| crystal | symmetry | system | functional | remark | workfunction [eV] | observed |
|---|---|---|---|---|---|---|
| TaN | P-62m | (10-10) surface, 6.0 Å film | r²SCAN | - | 3.53 | TaN (phase not stated): work function = 4.3 eV (film, approximate, gate metal) |
| Ti2C (001) surface | Fd-3m | 4.3 Å thin film | PBE | - | 3.76 | - |
| tetragonal rutile VO2 (100) surface | - | 4.5 Å thin film | r²SCAN | - | 5.68 | VO2 (P21/c): work function = 4.81 eV |
| CsCl-type RuAl (110) surface | - | 8.4 Å thin film | PBE | - | 4.86 | - |
| AgCu2Sn | P-6m2 | (11-20) surface, 8.1 Å film | r2SCAN+D3(BJ) | doubtful: the cells may differ in a second way, such as a distortion that only some of them made, so their differences needn't come from the stated change | 3.79 | - |
| NbS2 | P6_3/mmc | two-dimensional (2D) nanosheet, 2-layer slab | PBE+D3(BJ) | - | 6.08 | - |
| CaMgGe2Si2 | R3m | (11-20) surface, 5.8 Å film | r²SCAN | - | 3.80 | - |
| MnAlGe | - | (100) film, about 10 Å thick, with Fe for the outermost Mn | PBE | - | 4.51 | - |
| CaCo2P2 (100) surface | I4/mmm | 5.7 Å thin film | PBEsol | - | 4.05 | - |
| CoAgCu (110) surface | I4mm | 9.2 Å thin film | LDA | - | 4.90 | - |
| Li2ZnSi3 (11-20) surface | P3m1 | 6.1 Å thin film | PBE | - | 4.38 | - |
| pyrite-type MgTe2 (111) surface | - | 8.2 Å thin film | HSE06 | doubtful: the step to a band edge, which was taken from another method's bands, may not hold here | 5.01 | - |
| PdTa2S4Se2 | - | substitutional arsenic on the selenium site (AsSe) (10-fold site) in a sheet, 16.7% As substitution | PBEsol | doubtful | 5.19 | - |
| AlNbTe4 | - | two-dimensional (2D) nanosheet | r²SCAN | - | 5.00 | - |
| MnNbC2 (10-10) surface | P6_3/mmc | 9.8 Å thin film | PBE | doubtful | 4.41 | - |
| In2AlP2Sb | I4mm | (100) surface, 5.6 Å film | PBE | - | 4.25 | - |
| TaW (100) surface | Cmmm | 9.6 Å thin film | PBEsol | - | 4.11 | - |
| VSe2 | P-3m1 | two-dimensional (2D) nanosheet, layer count 1 | PBE+D3(BJ) | not the ground state | 4.96 | VSe2 (P-3m1): work function = 5 eV (film, 1 layer, 300 K, synchrotron photoemission) |
| CoCu | C2/m | (100) surface, 10.1 Å film | vdW-DF-cx | - | 4.87 | - |
| FeCo2 (11-20) surface | P-6m2 | 6.1 Å thin film | PBEsol | - | 4.44 | - |
| CuAl3 | Pm-3m | (111) surface, 4.5 Å film | PBEsol | - | 4.31 | - |
| HfPtSe2Te2 | - | substitutional titanium on the hafnium site (TiHf) in a sheet, 1 of 6 replaced | PBEsol | doubtful | 4.35 | - |
| RuIr | - | (110) film, about 8 Å thick ({100} on the underlying cubic axes), with Ge for the outermost Ir | PBEsol | - | 4.58 | - |
| trigonal IrTe2 (10-10) surface | - | 6.8 Å thin film | PBE | - | 4.64 | IrTe2 (P-3m1): work function = 5.3 eV (single crystal, (001) face, 298 K, photoemission secondary-electron edge) |